First-principles data

PET-OMAD-S (machine-learned potential) predicts that a neutral Te-on-Y antisite (11-fold site) in Y6AlTe2 [P-62m] (27-atom cell, from the pure elements) has a formation energy of -1.4 eV. HISS+SOC gives BaPtGa2 [R-3m] a calculated band gap of 0.0 eV. r²SCAN+SOC predicts that SrRh2As2(101) surface [I4/mmm] (film thickness 19.1 Å) has a work function of 4.3 eV. r²SCAN+rVV10 gives Mg3BeTe4 [P-43m] a calculated band gap of 2.9 eV. r2SCAN meta-GGA predicts that a vanadium atom occupying a Mg lattice site in NaCl-type magnesium selenide (substitution level 1/16) has a calculated widest gap near the Fermi level of 1.532 eV and a calculated gap between filled and empty levels of 1.532 eV. When undoped MgSe (zincblende, F-43m) is measured, the band gap is 4.0 eV. DFT (PBEsol) gives Y3C2(11-20) surface [P-3m1] (film thickness 3.6 Å) (remark: doubtful: the cell may not be fully relaxed) a surface energy of 1.3 J/m2. DFT-LDA gives the (001) surface of SrMgAu [Pnma] (8.9 Å film) a work function of 1.8 eV. DFT-LDA predicts that a Sn_Ni center in CrB-type nickel monoboride (substitution level 1/12) (remark: doubtful: it includes the strain energy of another functional's geometry) has a substitution energy of 5.5 eV. HISS predicts that ordered Hg0.5Zn0.5S(010) surface [Pna21] (film thickness 15.9 Å) has an electron affinity of 4.2 eV. MS-PBEl predicts that PtCu2 [I41/amd] (remark: doubtful: it includes the strain energy of another functional's geometry) has a formation energy of -0.1 eV/atom. HISS+SOC gives the (11-20) surface of GaAlP2 [R-3m] (3.8 Å film) an electron affinity of 4.2 eV. HSE06 hybrid DFT predicts that an As_Sc center in monoclinic wolframite scandium orthoniobate (substitution level 1/4) has a calculated widest gap near the Fermi level of 3.560 eV and a calculated gap between filled and empty levels of 3.560 eV. When undoped ScNbO4 (monoclinic wolframite-type, P2/c) is measured, the band gap is 4.8 eV (powder, UV-vis diffuse reflectance). EAM (force field) gives TaMo2 [P4/mmm] (remark: without LO-TO splitting) a highest zone-center phonon of 219 cm-1. HSE06 hybrid DFT gives a S_Te^{0} center in ZrPtS3Te [P3m1] (24 atoms per supercell) a calculated widest gap near the Fermi level of 0.718 eV and a calculated gap between filled and empty levels of 0.718 eV. r²SCANh gives Ca3PClIBr [Pmmm] a volume of 30 Å³/atom. DFT-LDA gives a V_Se^{0} center (next to 3 Cd and 1 Zn) in ordered Cd0.6Zn0.4S0.2Se0.8 [Cm] (30-site supercell, all Δμ = 0 relative to the elemental phases) (remark: doubtful: it includes the strain energy of another functional's geometry) a formation energy of 2.9 eV. r2SCAN meta-GGA predicts that Cr3Fe2Ir4 [Immm] (remark: not the ground state; doubtful: two programs disagree under PBEsol) has a volume of 13 Å³/atom. TM gives Ni substituting for Cr in CuCr2O4 [Fd-3m] (25% Ni) a density of states within about 0.4 eV of the Fermi level of 0.501 states/eV per atom, a spin polarisation near the Fermi level of 97.75 %, a net spin moment of the cell of 8 μB and a largest spin moment on one atom of 2.516 μB. rVV10 predicts that a two-dimensional structure of TlCl2Br [Cm] (1 layer thick) (remark: doubtful) has an electron affinity of 5.7 eV. HSE06 hybrid DFT gives IrCu6 [P-1] a density of states within about 0.4 eV of the Fermi level of 0.354 states/eV per atom. PET-OMAD-S (machine-learned potential) predicts that Ca3IrAl3Si2 [P-62m] has a bulk modulus of 76 GPa. r2SCAN meta-GGA gives SrMgPd4Sn2 [R-3m] a lattice constant a of 4.538 Å, a lattice constant c of 27.01 Å, a density of 8.012 g/cm³, a mean distance to the nearest neighbour of 2.724 Å and a shortest distance between two atoms of 2.543 Å. rev-vdW-DF2 gives a Hf_Zr center in Zr2Pd9Cu [P4/mmm] (substitution level 1/4) (remark: doubtful: it includes the strain energy of another functional's geometry) a substitution energy of -0.3 eV. r²SCAN+rVV10 predicts that Mg5VRh6 [Cmmm] (remark: doubtful: it includes the strain energy of another functional's geometry) has a formation energy of -0.5 eV/atom.